alpha-CsCl in Pm-3m
functional: SCAN
volume: 34.9 Å³/atom
measured: volume 35.04 Å³/atom (diffraction)

β-Ti3Au
functional: r²SCAN
volume: 16.5 Å³/atom
measured: volume 16.54 Å³/atom (diffraction)

tetragonal Pb2MnO4 in P-42_1c, #114
functional: r²SCAN
volume: 15.2 Å³/atom
measured: volume 14.98 Å³/atom (diffraction)

tetragonal Zn3P2S8 in P-4n2, #118
functional: GGA-PBE
volume: 22.2 Å³/atom
measured: volume 21.31 Å³/atom (diffraction)

delafossite CoPdO2 in R-3m
functional: HSEsol
volume: 9.9 Å³/atom

Tl-2212 (Tl2Ba2CaCu2O8)
functional: optB86b-vdW
volume: 14.7 Å³/atom
measured: volume 14.52 Å³/atom (diffraction)

spinel CdCr2S4 in Fd-3m
functional: OFR2
volume: 19.0 Å³/atom
measured: volume 19.05 Å³/atom (diffraction)

CsBi4Te6 in C2/m
functional: r2SCAN+D4
volume: 37.5 Å³/atom
measured: volume 36.49 Å³/atom (293 K, diffraction)

hexagonal Pr3Ga3Ge2O10S3 in P-62c, #190
functional: GGA-PBEsol
volume: 15.3 Å³/atom

AuTeI in P21/c
functional: rVV10
volume: 33.8 Å³/atom
measured: volume 32.36 Å³/atom (diffraction)

rutile CrO2 in P4_2/mnm, #136
functional: r2SCAN+D4
volume: 9.3 Å³/atom
measured: volume 9.50 Å³/atom (diffraction)

A-type Pr2O3 in P-3m1
functional: PBE+D3
volume: 15.9 Å³/atom
measured: Pr2O3 (P321): volume 15.40 Å³/atom (diffraction)

calcite CaCO3 in R-3c
functional: MS2
volume: 12.3 Å³/atom
measured: volume 12.26 Å³/atom (diffraction)

tetragonal BaMn2As2 in I4/mmm, #139
functional: SCAN
volume: 23.0 Å³/atom

defect chalcopyrite HgGa2S4 in I-4
functional: BEEF-vdW
volume: 24.1 Å³/atom
measured: volume 22.21 Å³/atom (diffraction)

CeSi in Pnma
functional: BLYP
volume: 25.0 Å³/atom
measured: volume 24.42 Å³/atom (diffraction)

Pb2Nb2O3(SeO3)4 in C2/c
functional: r²SCAN
volume: 15.7 Å³/atom
measured: volume 15.45 Å³/atom (293 K, diffraction)

rhombohedral CsGeBr3 in R3m
functional: optB88-vdW
volume: 35.1 Å³/atom

cubic Rb2TeI6 in Fm-3m, #225
functional: GGA-PBE
volume: 47.1 Å³/atom

cubic DyAs in Fm-3m, #225
functional: BLYP
volume: 25.8 Å³/atom
measured: volume 24.14 Å³/atom (diffraction)

tetragonal PdSe in P4_2/mbc, #135
functional: optB86b-vdW
volume: 20.1 Å³/atom
measured: volume 19.50 Å³/atom (153 K, diffraction)

CdSnP2 chalcopyrite
functional: SCAN
volume: 25.3 Å³/atom

B20 PtAl in P2_13, #198
functional: HSE
volume: 14.5 Å³/atom

monoclinic TaCl3 in C2/m, #12
functional: PBE+D3
volume: 23.0 Å³/atom
measured: TaCl3 (Fd-3m): volume 41.17 Å³/atom (diffraction)